Calculated properties

Within DFT (r2SCAN), a (001) film of Co2CuAl (about 8 Å thick (on the ordered crystal's own axes), with Ti for the outermost Al) (remark: doubtful) is found to have a density of electronic states g(E) within roughly 0.2 eV on either side of the Fermi level of 0.728 states/eV per atom, a spin polarization around the Fermi energy of -39.40 % and a largest local magnetic moment (spin contribution) of 1.652 μB. Within DFT (PBEsol), a (100)-oriented slab of TiO₂ (around 14 Å in thickness) is found to have an electron affinity of 5.45 eV. the (100) ordered NiGe₀.₅Si₀.₅ surface (Pmn2₁) (slab thickness = 6.7 Å) was studied in DFT (PBEsol), where its mean NN distance equals 2.276 Å, its slab thickness d between the centres of the outermost atoms equals 5.165 Å and its separation of the closest pair of atoms equals 2.229 Å. Within SevenNet-l3i5 (machine-learned potential), the (100) CaAg₂P₂ surface (I4/mmm) (slab thickness = 4.2 Å) is found to have a surface energy σ of 0.60 J/m². A substitutional Zn impurity at the Bi site (ZnBi) in a sheet of Bi₂Te₃ (Zn doping level: 25%) was studied in TPSS (remark: doubtful), where its vacuum work function equals 5.50 eV. CoCu3 (Pm-3m) was studied in DFT (PBEsol), where its lowest Γ-point phonon frequency excluding acoustic modes (imaginary reported as negative) equals 177.6 1/cm. An atomically thin sheet of In₂Te₃ was studied in DFT (PBE), where its vacuum work function equals 5.41 eV. Within DFT (r2SCAN), the (112̄0) ordered HgS₀.₅Te₀.₅ surface (R3m) (slab thickness = 8.8 Å) is found to have a mean NN distance of 2.573 Å, a slab thickness d between the centres of the outermost atoms of 7.617 Å and a separation of the closest pair of atoms of 2.484 Å. HgPb₂Sn (Cm) was studied in PET-OMAD-S (machine-learned potential) (remark: doubtful), where its shear modulus (VRH average) equals 6.46 GPa, its Young's modulus (Voigt–Reuss–Hill average) equals 18.47 GPa, its highest phonon frequency at q = 0 for the cell used in the calculation equals 97.60 1/cm, its isotropic Poisson ratio (VRH) equals 0.430, its polycrystalline longitudinal sound velocity equals 2.178 km/s and its polycrystalline shear wave velocity equals 0.763 km/s. the (110) SnGeSeTe surface (P4mm) (slab thickness = 5.9 Å) was studied in DFT (PBE), where its electron affinity equals 3.36 eV. the (010) ordered In₀.₂₅Ga₀.₇₅As surface (Cm) (slab thickness = 6.2 Å) was studied in PET-MAD-S 1.6 (machine-learned potential), where its surface energy σ equals 0.60 J/m². HfZrTi₄N₆ (C2/m) was studied in DFT (r2SCAN), where its lattice parameter a equals 15.93 Å, its lattice constant b equals 3.080 Å and its unit cell dimension c equals 5.342 Å. the (001) MgCuAl₂ surface (Cmcm) (slab thickness = 7.0 Å) was studied in DFT (PBEsol), where its mean NN distance equals 2.483 Å, its slab thickness d between the centres of the outermost atoms equals 6.053 Å and its separation of the closest pair of atoms equals 2.416 Å. Within optB88-vdW, IrNi₃ (R3̄m) is found to have a density of electronic states g(E) within roughly 0.2 eV on either side of the Fermi level of 1.808 states/eV per atom, an average electron speed at the Fermi level of 2.318 10⁵ m/s, a spin polarization around the Fermi energy of -40.56 % and a largest local magnetic moment (spin contribution) of 0.648 μB. Te substituting for Br in wurtzite AgBr (P63mc) (1 in 24) was studied in DFT (r2SCAN), where its net μ_spin per cell equals 1 μB and its largest local magnetic moment (spin contribution) equals 0.186 μB. Within revPBE, the (112̄0) TiV₃Al₂C₂ surface (P3m1) (slab thickness = 7.3 Å) is found to have a density of electronic states g(E) within roughly 0.2 eV on either side of the Fermi level of 0.656 states/eV per atom. Hf3Ta5C5 (Cm) was studied in WC, where its density of electronic states g(E) within roughly 0.4 eV on either side of the Fermi level equals 0.398 states/eV per atom. cubic PdSe₂ was studied in DFT (PBE), where its volume equals 20.5 Å^3/atom. Experimentally, PdSe2 (Pbca) has a volume of 21.20 Å³/atom (diffraction). the (100) TaSiAs surface (P4/nmm) (slab thickness = 7.0 Å) was studied in DFT (r2SCAN), where its density of electronic states g(E) within roughly 0.2 eV on either side of the Fermi level equals 0.584 states/eV per atom. Within PET-OMAD-S (machine-learned potential), a neutral Hf vacancy in Ti3HfCN3 (P4/mmm) (32-atom cell, from the pure elements) is found to have a ΔEf of 5.22 eV. Within DFT (PBEsol), AgPb4 (Ccce) is found to have a density of electronic states g(E) within roughly 0.4 eV on either side of the Fermi level of 0.474 states/eV per atom. An atomically thin sheet of ZrTiSe₃Te (Pm) (number of layers: 1) was studied in PBE+D3(BJ), where its energy of cleavage equals 0.50 J/m². C substituting for N in ZrN (I4/mmm) (under -3% of biaxial strain in the (001) plane, 12.5% C) was studied in DFT-LDA, where its density of electronic states g(E) within roughly 0.4 eV on either side of the Fermi level equals 0.297 states/eV per atom. MoReS₃Se (Pm) was studied in PBE+D3(BJ), where its avg. interlayer spacing equals 6.132 Å. The (101̄0) facet of greenockite (CdS) (slab thickness = 10.9 Å) was studied in DFT (PBE), where its surface energy σ equals 0.32 J/m². BaPCl (Cc) (under -3% of biaxial strain in the (001) plane (on the ordered crystal's own axes)) was studied in DFT (PBEsol), where its lattice parameter a equals 8.905 Å, its lattice constant b equals 4.596 Å and its unit cell dimension c equals 9.327 Å. A neutral Cu vacancy (site 1 of 2) in Cu2GaAlSe4 (I-4) (40-atom cell) was studied in DFT (PBEsol), where its average outward breathing displacement of the defect's nearest neighbours equals -0.119 Å and its maximum host-atom displacement equals 0.122 Å. A substitutional P impurity at the S site (PS) in Sb₂SSeTe (P1̄) (substitution level 1/6) was studied in DFT (PBEsol), where its energy of substitution equals 1.00 eV. Within DFT (PBE), V₆GaSi (Pm3̄) (remark: doubtful) is found to have a density of electronic states g(E) within roughly 0.4 eV on either side of the Fermi level of 1.286 states/eV per atom. BiPbP₁₂ (P1̄) was studied in rev-vdW-DF2 (remark: doubtful: the cell and its end members may not have kept one structure), where its enthalpy of mixing ΔH_mix from the C2/m end members BiP₆ and PbP₆ equals 0.723 meV per atom. Within SevenNet-0 (machine-learned potential), a substitutional Cd impurity at the Al site (CdAl) (site 1 of 2) in Al₂TaNbO₈ (Cm) (substitution level 1/6) is found to have an energy of substitution of 6.84 eV. Ga₃Al₄As₇ (Cm) was studied in HSE06@PBE, where its theoretical max. energy gap near EF equals 1.500 eV and its theoretical energy separation between the highest filled and lowest empty states equals 1.500 eV.